Computed values

| Crystal | Space group | System | Functional | Remark | Result | experimental value |
|---|---|---|---|---|---|---|
| ordered MoS₀.₅Se₁.₅ | P3m1, no. 156 | Fᵢ⁰ center, 24-atom cell | PBE+D3(BJ) | doubtful | net magnetic moment of the simulation cell (spin only) 0.057 μB; max. atomic spin moment m_s 0.010 μB | - |
| anhydrite II (CaO₄S) | - | - | r2SCAN meta-GGA | - | computed max. energy gap near E_F 6.921 eV; computed energy gap between occupied and unoccupied states 6.921 eV | - |
| CsOs2O6 | I41/amd | C substituting for O, 1 in 24 | r2SCAN meta-GGA | - | unit-cell edge length a 7.192 Å; lattice constant c 10.19 Å; average distance from the impurity site to the 2 nearest atoms 1.797 Å; volume change per atom 0.818 % | - |
| Mo₂N₄TaW | P3m1, no. 156 | B_N center (next to 3 Mo and 3 W), 25% B | GGA-PBEsol | - | unit-cell edge length a 2.883 Å; lattice constant c 11.53 Å; average distance from the impurity site to the 6 nearest atoms 2.220 Å; volume change per atom 2.994 % | - |
| BaO₄SrTi | I4mm, no. 107 | - | r2SCAN meta-GGA | - | computed electronic band gap 2.35 eV | - |
| ordered Mg₀.₅Cd₀.₅Ga₂O₄ | F-43m, no. 216 | - | DFT-LDA | - | conduction-band effective mass 0.25 m0 | - |
| Co(001) | Fm-3m, no. 225 | 8.7 Å film | rev-vdW-DF2 | - | near-Fermi-level density of states (DOS, window half-width ≈ 0.2 eV) 1.205 states/eV per atom; spin polarisation in the vicinity of the Fermi level -75.72 %; max. atomic spin moment m_s 1.799 μB | - |
| B₂NP | - | (11-20)-oriented slab, about 7 Å thick (on the ordered crystal's own axes) | HSE06@PBE | - | computed smallest direct gap 1.749 eV | - |
| CoMnNiPd(110) | Pmm2, no. 25 | 4.3 Å film | GGA-PBE | - | magnetic moment 1.69 μB/atom | - |
| GaAl | R-3m | Si substituting for Al, 1 in 16 | DFT-LDA | doubtful: it includes the strain energy of another functional's geometry | substitution energy E_sub 0.57 eV | - |
| Fe2NiO3 | I4/mmm | (001) surface, 13.0 Å film | GGA-PBE | - | magnetic moment 1.66 μB/atom | - |
| rock-salt ZrC | Fm-3m | P substituting for C, 1 in 16 | GGA-PBEsol | - | unit-cell edge length a 4.707 Å; average distance from the impurity site to the 6 nearest atoms 2.464 Å; volume change per atom 2.498 % | - |
| B33 NiZr(110) | Cmcm, no. 63 | 9.4 Å film | GGA-PBE | - | WF 2.95 eV | - |
| LaO₃Y | C2/m, no. 12 | - | r2SCAN meta-GGA | - | average volume per atom 14.9 Å^3/atom | - |
| L12 Ga₃Lu | - | - | WC | - | near-Fermi-level density of states (DOS, window half-width ≈ 0.2 eV) 0.381 states/eV per atom | - |
| In3P2As | I-4m2 | S substituting for As, 1 in 5 | GGA-PBEsol | - | computed max. energy gap near E_F 0.204 eV; computed energy gap between occupied and unoccupied states 0.000 eV | - |
| Ge₅NbSiW₂(010) | Cm, no. 8 | 9.3 Å film | GGA-PBEsol | - | mean nearest-neighbour distance 2.593 Å; slab thickness d between the centres of the outermost atoms 7.309 Å; minimum atomic pair distance r_min 2.503 Å | - |
| AgBaCuO₂ | C2/c, no. 15 | - | AM05 | - | m_h* (harmonic average over directions) 0.877 m0 | - |
| NbS₄W | P-6m2, no. 187 | Cl_S center (next to 3 W), 1 in 16 | GGA-PBE | doubtful: it includes the strain energy of another functional's geometry | substitution energy E_sub 1.03 eV | - |
| Al₃AsN₂(100) | Imm2, no. 44 | 4.9 Å film | GGA-PBEsol | doubtful: it includes the strain energy of another functional's geometry | surface energy 1.31 J/m2 | - |
| ordered Mg₀.₂Hg₀.₈Te | I-4m2, no. 119 | - | r²SCAN+rVV10 | doubtful: the gap is so narrow that the bands may be crossed or inverted | computed smallest direct gap 0.102 eV | - |
| ordered Mg₀.₄Hg₀.₂Zn₀.₄Te(11-20) | R3m, no. 160 | 4.5 Å film | GGA-PBE | - | surface energy 0.18 J/m2 | - |
| cubic PSn | - | - | PET-OMAD-S (machine-learned potential) | - | compression modulus 78 GPa | - |
| ε-FeSi-type NiSi(001) | - | 6.7 Å film | r2SCAN meta-GGA | - | mean nearest-neighbour distance 2.299 Å; slab thickness d between the centres of the outermost atoms 5.294 Å; minimum atomic pair distance r_min 2.268 Å | - |
| ordered Sn₀.₂₅Si₀.₇₅O₂ | C2, no. 5 | - | WC | doubtful: it includes the strain energy of another functional's geometry | formation energy per atom -2.40 eV atom⁻¹ | - |
| AgBr₂K | P-3m1, no. 164 | - | PBE0 | - | computed max. energy gap near E_F 4.401 eV; computed energy gap between occupied and unoccupied states 4.401 eV | - |
| Al₂RhRu | P4/mmm, no. 123 | Rh_Ru⁰ center, 32-atom cell, from the pure elements | PET-MAD-S 1.6 (machine-learned potential) | - | E_f -1.03 eV | - |
| monoclinic O₂Zr(001) | - | 10.4 Å film | SCAN | doubtful: it includes the strain energy of another functional's geometry | surface energy 1.59 J/m2 | O2Zr (monoclinic, P21/c): mean surface energy = 3.4 J/m² (surface enthalpy, anhydrous surface, averaged over facets, calorimetry on nanoparticles) |
| La2Pt3AuSn4 | Amm2 | - | GGA-PBEsol | - | D_calc 11.21 g/cc; mean nearest-neighbour distance 2.797 Å; unit-cell edge length a 6.444 Å; unit cell dimension b 6.428 Å; lattice constant c 10.98 Å; average distance from Sn to its 4 nearest neighbors 2.687 Å | - |
| ordered Hf₀.₅Zr₀.₅GeO₄ | I-4, no. 82 | - | DFT-LDA | doubtful: it includes the strain energy of another functional's geometry | formation energy per atom -2.97 eV atom⁻¹ | - |
| alpha-SeSn | Pnma, no. 62 | nanosheet, 2 layers | r2SCAN meta-GGA | - | electron affinity (EA) 3.45 eV | SeSn (orthorhombic (GeS-type, Pnma)): electron affinity = 4.03 eV ((100) face, photoemission plus optical absorption) |
| Al | - | (001)-oriented slab, about 10 Å thick, with In for the outermost Al | WC | - | near-Fermi-level density of states (DOS, window half-width ≈ 0.2 eV) 0.426 states/eV per atom | - |